Calculated properties

Within DFT (r2SCAN), V4Cr2Co3O18 (P-1) is found to have a magnetic moment of 0.18 μB/atom. Within DFT (PBE), ordered In0.5Al1.5O3 (Pm) is found to have a formation energy of -2.42 eV/atom. ordered Ga0.6Al0.4Sb (R3m) (pressurized to 1.5 GPa) was studied in DFT (PBE), where its lattice constant a equals 4.358 Å, its lattice constant c equals 53.30 Å, its density equals 4.955 g/cm³, its mean distance to the nearest neighbour equals 2.665 Å, its shortest distance from Ga to its first shell of neighbours equals 2.660 Å and its longest distance from Ga to its first shell of neighbours equals 2.668 Å. Within DFT (PBE), ScInAl2N4 (I-4) (+1% biaxial strain in the (001) plane) is found to have a calculated smallest direct gap of 2.634 eV. Within DFT (PBE), In3N2As (I-4m2) is found to have an elastic constant C33 of 100.7 GPa, an elastic constant C44 of 36.73 GPa, a Poisson's ratio (Hill average) of 0.355, a Vickers hardness (empirical estimate) of 4.178 GPa, a longitudinal speed of sound in a polycrystal of 4.445 km/s and a transverse speed of sound in a polycrystal of 2.108 km/s. SnPtS4 (P-3m1) (+0.75% biaxial strain in the (0001) plane) was studied in PBE+D3(BJ), where its lattice constant a equals 3.643 Å, its lattice constant c equals 10.50 Å, its density equals 6.080 g/cm³, its mean distance to the nearest neighbour equals 2.492 Å, its shortest distance from Sn to its first shell of neighbours equals 2.574 Å and its longest distance from Sn to its first shell of neighbours equals 2.574 Å. Within DFT (PBEsol), ScZnAlO4 (R3m) (biaxially strained by -2% in the (0001) plane) is found to have a lowest optical phonon at the zone centre (negative if imaginary) of 104.3 cm⁻¹. Within hybrid DFT (HSE06), Ge2SiN4 (Imma) (+5.4% shear deformation between [001] and [100]) is found to have a calculated smallest direct gap of 3.394 eV. ordered In0.5Al0.5N (P3m1) (pressurized to 6 GPa) was studied in PET-OMat-S (machine-learned potential), where its volume equals 12.8 Å³/atom. Within SevenNet-l3i5 (machine-learned potential), Ag2Ta8O21 (C2/m) is found to have a formation energy of -2.52 eV/atom. Within DFT (PBEsol), PtPd2Cd (C2/m) (biaxially strained by +1.5% in the (100) plane) is found to have a lattice constant a of 9.076 Å, a lattice constant b of 2.876 Å, a lattice constant c of 4.952 Å, a density of 13.60 g/cm³, a mean distance to the nearest neighbour of 2.758 Å and a shortest distance from Pt to its first shell of neighbours of 2.749 Å. La3YC (Pm-3m) was studied in DFT (PBEsol), where its calculated band gap equals 0.00 eV. zinc-blende GaBi (F-43m) (-3% biaxial strain in the (110) plane, other dimensions held) was studied in DFT (PBE), where its lowest optical phonon at the zone centre (negative if imaginary) equals 182.9 cm⁻¹. WMoO6 (Cmm2) was studied in DFT (r2SCAN), where its calculated smallest direct gap equals 1.457 eV. Within SevenNet-l3i5 (machine-learned potential), bcc In is found to have an elastic constant C11 of 28.73 GPa, an elastic constant C12 of 35.01 GPa and an elastic constant C44 of -0.59 GPa. Within DFT (PBEsol), ScNbGa2 (Pmmm) is found to have a density of states within about 0.2 eV of the Fermi level of 0.610 states/eV per atom and a mean Fermi velocity of 4.166 10⁵ m/s. Experimentally, FeP (oP8, Pnma) has a = 5.79 Å (on the paper's own axes). Experimentally, unstrained FeP (orthorhombic, Pnma) has a density of 6.07 g/cm³. Within DFT (PBE), murashkoite (FeP) (biaxially strained by -0.5% in the (001) plane) is found to have a lattice constant a of 5.133 Å, a lattice constant b of 3.034 Å, a lattice constant c of 5.790 Å, a density of 6.396 g/cm³, a mean distance to the nearest neighbour of 2.224 Å and a shortest distance from P to its first shell of neighbours of 2.224 Å. Pb2TiSnO6 (Pmm2) (biaxially strained by +1% in the (010) plane) was studied in r2SCAN0, where its calculated smallest direct gap equals 4.087 eV. Within SevenNet-l3i5 (machine-learned potential), Cu3Zn2S5 (I4/mmm) is found to have a lowest optical phonon at the zone centre (negative if imaginary) of 43.71 cm⁻¹. In2AlAs3 (P3m1) was studied in DFT (r2SCAN) (remark: without LO-TO splitting), where its highest zone-center phonon equals 358 cm-1. Within optB88-vdW, AlB2-type NbB2 (P6/mmm) (biaxially strained by +1.2% in the (0001) plane) is found to have a density of states within about 0.2 eV of the Fermi level of 0.354 states/eV per atom, a mean Fermi velocity of 7.900 10⁵ m/s, an energy relative to the unstrained cell of 4.267 meV/atom and a mean in-plane stress, positive in tension of 6.042 GPa. Within DFT (r2SCAN), Ti3Mn3InBi (Amm2) (remark: doubtful) is found to have a density of states within about 0.2 eV of the Fermi level of 0.764 states/eV per atom, a spin polarisation near the Fermi level of -2.46 % and a largest spin moment on one atom of 3.322 μB. Experimentally, unstrained Sb (R-3m) has a volume of 30.14 Å³/atom (diffraction). Within DFT (PBE), rhombohedral Sb (R-3m) (biaxially strained by -2% in the (10-10) plane) is found to have a volume of 31.0 Å³/atom. GeHf2N4 (P2_1/m) was studied in HSE06@PBE, where its calculated band gap equals 2.71 eV. Within DFT (PBE), a 2D slab of BN is found to have a calculated band gap of 4.68 eV. Within DFT (PBEsol), Co6Pd (C2/m) (biaxially strained by -1.2% in the (001) plane) is found to have a lattice constant a of 7.815 Å, a lattice constant b of 3.491 Å, a lattice constant c of 5.667 Å, a density of 9.987 g/cm³, a mean distance to the nearest neighbour of 2.421 Å and a shortest distance from Pd to its first shell of neighbours of 2.498 Å. AlB7N8 (Cm) (pressurized to 4 GPa) was studied in HSE06@PBE, where its calculated band gap equals 3.32 eV. ReSTe (P-6m2) was studied in DFT (PBE), where its magnetic moment equals 0.07 μB/atom. Within MACE-MPA-0+D3(BJ) (machine-learned potential), ordered SnS1.8Se0.2 (P3m1) is found to have a shear modulus (Hill average) of 24.50 GPa, a Young's modulus (Hill average) of 61.18 GPa, an elastic constant C11 of 134.1 GPa, an elastic constant C12 of 45.45 GPa, an elastic constant C13 of 11.43 GPa and an elastic constant C33 of 38.96 GPa. InAlPSb (R3m) was studied in DFT-LDA, where its volume equals 26.4 Å³/atom. CoPdNi2 (C2/m) (+1% axial strain in the [100] direction) was studied in DFT (PBE), where its density of states within about 0.2 eV of the Fermi level equals 1.266 states/eV per atom, its mean Fermi velocity equals 2.535 10⁵ m/s, its spin polarisation near the Fermi level equals -76.13 %, its largest spin moment on one atom equals 1.838 μB, its energy relative to the unstrained cell equals 0.843 meV/atom and its uniaxial stress, positive in tension equals 2.473 GPa. Within hybrid DFT (HSE06), ordered In0.75Al0.25N (P-43m) is found to have a calculated smallest direct gap of 1.510 eV.